DFT results

SevenNet-l3i5 (machine-learned potential) predicts that Pd3Co2NiSi3 (space group #6) has a G_VRH of 51.73 GPa, an E_VRH of 141.7 GPa, a ν (Hill average) of 0.370, an aggregate compressional wave velocity VP of 5.485 km s⁻¹, a transverse elastic wave velocity in the polycrystal of 2.494 km s⁻¹ and an elastic-constant Debye temperature TD of 357.2 K.
PET-OMAD-S (machine-learned potential) gives Zr4CN3 (space group #166) (biaxial ε∥ = +1.5%, (10-10) plane) a ΔE vs. the undeformed cell of 7.145 meV/atom and a mean in-plane normal stress in the tension-positive convention of 6.304 GPa.
r2SCAN gives Sc2AlN3 (space group #164) (uniaxially strained by -0.8% along [0001]) an atomic volume of 10.3 Å³ per atom.
PBE predicts that Pb6O (space group #163) (-3% biaxial strain in (0001), no Poisson relaxation) (remark: doubtful) has a ΔE vs. the undeformed cell of 14.55 meV/atom.
PET-OMat-S (machine-learned potential) gives L11 PtCu (space group #166) (uniaxially strained by +2% along [0001]) an atomic volume of 14.1 Å³ per atom.
r2SCAN gives AlBNP (space group #156) (biaxial ε∥ = -1%, (0001) plane) an atomic volume of 11.3 Å³ per atom.
SevenNet-l3i5+D3(BJ) (machine-learned potential) gives lanthanum yttrium oxide (space group #156) an atomic volume of 15.0 Å³ per atom.
PBEsol gives beta-sodium disulfide (space group #194) (biaxial ε∥ = -1.5%, (11-20) plane) an orientationally averaged effective hole mass (harmonic average) of 0.871 m_0, a ΔE vs. the undeformed cell of 2.072 meV/atom and a mean in-plane normal stress in the tension-positive convention of -0.783 GPa.
PBE gives Sn5STe4 (space group #139) (biaxial ε∥ = -0.5%, (001) plane) a length of lattice vector a of 4.451 Å, a lattice parameter c of 31.47 Å, a ρ of 6.053 g/cm³, a mean nearest-neighbour distance of 3.063 Å, a shortest bond length from Te to its first coordination sphere of 3.129 Å and a longest Te bond length in the first coordination shell of 3.337 Å.
PET-OMat-S (machine-learned potential) gives Co3NiSn4 (space group #146) a G_VRH of 44.73 GPa, an E_VRH of 118.9 GPa, an elastic stiffness coefficient c11 of 177.4 GPa, an elastic stiffness coefficient c12 of 83.11 GPa, an elastic stiffness coefficient c13 of 86.62 GPa and an elastic stiffness coefficient c33 of 178.1 GPa.
PBE predicts that Li2TaNbO6 (space group #148) has a theoretical VBM–CBM gap of 2.91 eV.
SevenNet-l3i5 (machine-learned potential) predicts that RbKZn2F6 (space group #123) has a formation energy per atom of -2.59 eV per atom.
PBE0 predicts that Li3BiS3 (space group #161) (cell parameters taken from Li3BiSe3) has a theoretical minimum direct band gap of 4.220 eV.
PBE predicts that lithium digermanate (space group #37) has an atomic volume of 13.2 Å³ per atom.
PET-OMat-S (machine-learned potential) predicts that rock-salt SiC (space group Fm-3m) (+3.6% uniaxial strain along [111], other dimensions held) (remark: without LO-TO splitting) has a highest Γ-point phonon frequency of 351 1/cm. As measured, unstrained SiC (3-layer polytype, F-43m) has a highest zone-centre phonon of 795 cm⁻¹ (Raman).
PBEsol gives AgAlS2 (space group P3m1) a minimum optical phonon frequency ω_min at the Γ point (imaginary modes negative) of 46.58 1/cm, a relative permittivity εr (electronic contribution, averaged over directions) of 8.032 and a directionally averaged long-wavelength refractive index of 2.834. In the lab, AgAlS2 (chalcopyrite, I-42d) shows a refractive index of 2.3.
TPSS predicts that silver telluride (space group #64) has a theoretical VBM–CBM gap of 0.00 eV. Experiment gives Ag2Te (P21/c) a band gap of 0.01 eV (absorption derived from THz-to-UV reflectivity).
WC predicts that Hg2SeTe (space group P-4m2) (on the lattice of Cd2SeTe) has a theoretical VBM–CBM gap of 0.00 eV.
PBE+rVV10L predicts that a sheet of BiTeI (remark: without LO-TO splitting) has a highest Γ-point phonon frequency of 151 1/cm.
PBE gives Na3Li2Cl5 (space group #12) a G_VRH of 15.13 GPa, an E_VRH of 38.01 GPa, a ν (Hill average) of 0.256, an aggregate compressional wave velocity VP of 4.700 km s⁻¹ and a transverse elastic wave velocity in the polycrystal of 2.692 km s⁻¹.
PBEsol gives InGa3Al3As7 (space group Cm) a ρ of 4.686 g/cm³, a mean nearest-neighbour distance of 2.464 Å, a length of lattice vector a of 13.43 Å, a unit-cell parameter b of 4.052 Å, a lattice parameter c of 12.16 Å and a β angle of the conventional unit cell of 95.78 °.
HSE06@PBE predicts that yttrium chloride (space group #176) (at 3 gigapascals) has a theoretical VBM–CBM gap of 5.60 eV.
PBE predicts that 2H-indium arsenide has a minimum optical phonon frequency ω_min at the Γ point (imaginary modes negative) of 39.56 1/cm.
WC predicts that NaBiZr2O6 (space group #123) (cell parameters taken from NaBiTi2O6) (remark: doubtful) has an orientationally averaged effective hole mass (harmonic average) of 1.458 m_0.
LAK gives HfZrN2 (space group #5) (remark: doubtful: it includes the strain energy of another functional's geometry) a formation energy per atom of -1.82 eV per atom.
MACE-MPA-0 (machine-learned potential) predicts that CoAu2Ag (space group #25) (biaxial ε∥ = +0.5%, (001) plane) has an atomic volume of 16.6 Å³ per atom.
rigid-ion Morse (force field) gives Mg4MnO5 (space group #166) (uniaxially strained by -1.6% along [0001]) an atomic volume of 9.7 Å³ per atom.
PBEsol predicts that a 2D form of HfPtS2Se2 has an orientationally averaged effective hole mass (harmonic average) of 0.303 m_0.
r2SCAN predicts that a 2D form of CdTeMoO6 (uniaxially strained in-plane by -3%, normal to a shortest lattice vector) has a mean nearest-neighbour distance of 1.862 Å, a thickness between the outermost atoms of 7.899 Å, a shortest bond length from O to its first coordination sphere of 1.709 Å, a longest O bond length in the first coordination shell of 1.887 Å and a resulting in-plane strain in the transverse direction of 2.087 %.
PBE predicts that Ni3PtSi4 (space group #6) (shear strain of +2.25% between the [100] and [010] directions) has a theoretical VBM–CBM gap of 0.00 eV.
r2SCAN predicts that paraelectric cesium dihydrogen phosphate (uniaxially strained by -3% along [001]) has a theoretical VBM–CBM gap of 6.03 eV.
PBEsol gives AgLi2F3 (space group #71) (at 4.5 gigapascals) a theoretical VBM–CBM gap of 1.45 eV.